Compound; Space group; Method; Volume [Å³ per atom]; measured
CaCl₂; Fm3̄m, cubic; r²SCAN+rVV10; 25; CaCl2 (Pnnm): volume = 28.09 Å³/atom (diffraction)
KW₂O₆; P4/mmm, tetragonal; r2SCAN meta-GGA; 13; -